Calculated properties

hexagonal GeSiC2 in No. 187, -2% [1-100] uniaxial strain | PET-OMat-S+D3(BJ) (machine-learned potential) | volume: 13.8 Å^3/atom
B2 TiOs | DFT-PBE | volume: 14.8 Å^3/atom; vs measured: volume = 14.61 Å³/atom (diffraction)
tetragonal potassium tetrabromopalladate (K2PdBr4) in No. 123 | WC | volume: 33.5 Å^3/atom; vs measured: volume = 33.79 Å³/atom (diffraction)
cubic Ag3Rh in No. 221 | DFT-PBE | volume: 16.8 Å^3/atom
cubic ruthenium metal (Ru) in No. 225 | optB86b-vdW | volume: 13.6 Å^3/atom; vs measured: Ru (P63/mmc): volume = 13.55 Å³/atom (diffraction)
tetragonal TiVGe2 in No. 123 | DFT (LDA) | volume: 15.5 Å^3/atom
tetragonal Li2ICl in No. 123 | DFT-PBEsol | volume: 21.5 Å^3/atom
Cs2GeCl6 in Fm-3m | PET-OMAD-S (machine-learned potential) | volume: 29.6 Å^3/atom; vs measured: volume = 29.56 Å³/atom (diffraction)
AlB2N2P in P3m1 | DFT-PBEsol | volume: 9.5 Å^3/atom
rhombohedral InAl3P4 in No. 160 | rSCAN | volume: 21.7 Å^3/atom
orthorhombic ZnCdSeTe in No. 25 | PET-OMAD-S (machine-learned potential) | volume: 28.0 Å^3/atom
tetragonal Mo2TaWN2 in No. 99 | revPBE | volume: 12.4 Å^3/atom
chalcopyrite Ga2PAs | DFT (LDA) | volume: 20.8 Å^3/atom
Ta3Ru2Al in P4/mmm | DFT-r2SCAN | volume: 16.2 Å^3/atom
anatase (titania), -1% (001) biaxial strain | PET-OMat-S (machine-learned potential) | volume: 11.7 Å^3/atom; vs measured: unstrained TiO2 (I41/amd): volume = 11.17 Å³/atom (diffraction)
beta-zirconium | DFT-PBEsol | volume: 21.8 Å^3/atom; vs measured: volume = 23.72 Å³/atom (diffraction)
C54 titanium disilicide, -1% (001) biaxial strain | BLYP | volume: 14.8 Å^3/atom; vs measured: unstrained TiSi2 (Fddd): volume = 14.14 Å³/atom (diffraction)
zircon-type hafnium orthosilicate | PET-OMAD-S+D3(BJ) (machine-learned potential) | volume: 10.6 Å^3/atom; vs measured: volume = 10.73 Å³/atom (diffraction)
NiCuAl2 in P4/mmm | PET-OMat-S (machine-learned potential) | volume: 12.6 Å^3/atom
orthorhombic SrPd2As2 in No. 69 | PET-OMat-S (machine-learned potential) | volume: 20.4 Å^3/atom
tetragonal TiRhAl2 in No. 123 | DFT-PBEsol | volume: 14.5 Å^3/atom
hexagonal YAgSn in No. 186 | DFT-r2SCAN | volume: 23.8 Å^3/atom
zinc-blende CdS in F-43m, at 6 GPa | SCAN | volume: 23.1 Å^3/atom; vs measured: CdS (F-43m) at ambient pressure: volume = 24.81 Å³/atom (diffraction)
tetragonal lithium indate (LiInO2) in No. 141, +2% (001) biaxial strain | PBE+D3 | volume: 11.3 Å^3/atom
tetragonal LuScP2O8 in No. 119 | AM05 | volume: 11.0 Å^3/atom
tetragonal MgZnO2 in No. 123 | DFT (LDA) | volume: 9.4 Å^3/atom
cubic KNa3Br4 in No. 221 | DFT (LDA) | volume: 26.7 Å^3/atom
osbornite (titanium mononitride) | GFN1-xTB (tight binding) | volume: 9.2 Å^3/atom; vs measured: volume = 9.51 Å³/atom (diffraction)
hexagonal hafnium diboride, -1.6% [0001] uniaxial strain | DFT-PBEsol | volume: 9.6 Å^3/atom; vs measured: unstrained HfB2 (P6/mmm): volume = 9.90 Å³/atom (diffraction)
cubic B4AsN3 in No. 215 | DFT-PBE | volume: 7.8 Å^3/atom
α-titanium, under 9 GPa | PET-MAD-S 1.6 (machine-learned potential) | volume: 16.0 Å^3/atom; vs measured: Ti (P63/mmc) at ambient pressure: volume = 17.66 Å³/atom (diffraction)
tetragonal Sr2ZnN2 in No. 139, +0.75% (001) biaxial strain | vdW-DF-C09 | volume: 18.6 Å^3/atom; vs measured: unstrained Sr2ZnN2 (I4/mmm): volume = 19.24 Å³/atom (diffraction)